First-principles data

r2SCAN meta-GGA gives MgNb3O6 [P6322, hexagonal] a modulus of rigidity of 93 GPa and a Young's modulus (Y) of 229 GPa.
r2SCAN+rVV10 predicts that AlF7S [P-1, triclinic] has a density of 2.71 g/cm3, an energy relative to the most stable decomposition products of 53 meV atom⁻¹ and a cohesive energy per atom of 4.12 eV/atom.
r2SCAN meta-GGA predicts that GeLu2O5 [C2/c, monoclinic] has a mean atomic volume of 13.5 A^3/atom.
r2SCAN meta-GGA predicts that Ni2Pt3 [P-1, triclinic] has a calculated band gap of 0.00 eV.
the study of adsorption in HSE06+D4 (starting from r2SCAN+rVV10's structures) predicts that a (110)-oriented CuInS4Ti surface [P4122, tetragonal] (slab: large) has an adsorption energy E_ads of CO calculated using HSE06 with the D4 dispersion correction of -0.62 eV.
DD-r2SCANH with spin-orbit coupling gives Se3SnSr2 [C2/c, monoclinic] a calculated band gap of 2.44 eV.
G0W0 from r2SCAN predicts that α-PbO2-type germanium(IV) oxide (start: r²SCAN) has a minimum direct band gap Eg (G0W0 on r2SCAN) of 4.84 eV and a minimum direct gap minus fundamental gap from G0W0 on top of r2SCAN of 0.00 eV. Experiment gives GeO2 (rutile, P42/mnm) a band gap of 4.68 eV (10 K, optical absorption).
r2SCAN+rVV10 predicts that AsGe8Sn [R-3m, rhombohedral] has a modulus of rigidity of 43 GPa and a Young's modulus (Y) of 105 GPa.
r2SCAN meta-GGA predicts that a (113)-oriented AlRu6Si2Ti3 surface [Fddd, orthorhombic] has a workfunction of 4.02 eV.
r2SCAN meta-GGA predicts that a (100)-oriented AlGaPt2 surface [P21, monoclinic] (remark: on (100), C next to Pt, O to Al, Ga and Pt) has a dissociative chemisorption energy of CO2 with fragments on neighbouring sites at the r²SCAN level of -0.33 eV.
r2SCAN meta-GGA predicts that the (0001) surface of Mg9W12(OH)2S24Br16 [P3] (another cut) has a surface formation energy of 0.02 J/m2.
DFT (PBEsol) predicts that trisodium antimonate [P2/c, monoclinic] has a magnetic moment per atom of 0.00 Bohr magnetons per atom.
HSE06 hybrid DFT gives As4BeCdGe2 [Pc, monoclinic] a calculated minimum direct band gap of 1.20 eV and a calculated SOC-corrected band gap of 0.93 eV.
r2SCAN+U gives FeKMo2O8 [P-3m1, trigonal] a magnetic moment per atom of 0.00 Bohr magnetons per atom.
r2SCAN+rVV10 gives the (010) surface of NiRhBi4 [P21/c] (no spin) a surface formation energy of 0.57 J/m2.
the study of adsorption in the RPA (on RPBE's orbitals and structures) predicts that a (131)-oriented GaGe2Ru3 surface [Cmmm, orthorhombic] (sites: 2) has a RPA energy of CO bound to a single surface atom minus that at its lowest-energy other site of -0.62 eV.
r2SCAN+rVV10 gives Al5As3S3 [Pc, monoclinic] a density of 3.05 g/cm3, an energy relative to the most stable decomposition products of 28 meV atom⁻¹ and a cohesive energy per atom of 4.25 eV/atom.
r2SCAN meta-GGA gives Ba4Sb6O19 [I23] a mean atomic volume of 15.1 A^3/atom.
r2SCAN meta-GGA gives a (011)-oriented CuO6RuTi surface [Pna21, orthorhombic] (remark: may be polar) a surface formation energy of 1.00 J/m2.
r2SCAN, of the electrons alone, at long wavelengths predicts that Ba2GaTaO6 [Fm-3m] has a refr. index of 2.120 and a birefringence Δn of 0.000.
r2SCAN meta-GGA gives PdSn4 [P3121, trigonal] a K0 of 67 GPa. Experiment gives PdSn4 (Ccce) a bulk modulus of 89 GPa (powder).
r2SCAN meta-GGA gives a (010)-oriented BrClI2Zn2 surface [Cmc21, orthorhombic] an ionization energy of 6.14 eV.
DFT (PBEsol) predicts that the (211) surface of LaNiC2 [Amm2] (no spin) has a surface formation energy of 1.50 J/m2.
r2SCAN meta-GGA predicts that lanthanum pyrosilicate [P21/m, monoclinic] has a ΔEf of -3.47 eV/atom.
r2SCAN+rVV10 gives Li29MgZnO(CN2)15(NH2) [Cm] a mean atomic volume of 11.6 A^3/atom.
r2SCAN meta-GGA predicts that a (001)-oriented O18Ru5Sr6 surface [P21/c, monoclinic] has a surface formation energy of 0.63 J/m2.
r2SCAN+U+rVV10 predicts that Tl16La16PdTi15O64 [P4mm] has a ΔEf of -2.92 eV/atom.
r2SCAN meta-GGA predicts that LuBiO2 [R-3m] has a K0 of 121 GPa.
r2SCAN meta-GGA gives ZrAl2 [P6/mmm] a modulus of rigidity of 78 GPa and a Young's modulus (Y) of 190 GPa.
r2SCAN meta-GGA predicts that FeSiW [F-43m, cubic] has a density of 10.64 g/cm3, an energy relative to the most stable decomposition products of 95 meV atom⁻¹ and a cohesive energy per atom of 5.94 eV/atom.
r2SCAN+rVV10 predicts that La3S12Sb4Sn [P1, triclinic] has a K0 of 35 GPa.
r2SCAN meta-GGA gives Eu3(BO3)2 [C2/c] a density of 6.43 g/cm3, an energy relative to the most stable decomposition products of 4 meV atom⁻¹ and a cohesive energy per atom of 6.32 eV/atom. As measured, Eu3(BO3)2 (rhombohedral, R-3c) has a density of 6.31 g/cm³ (single crystal).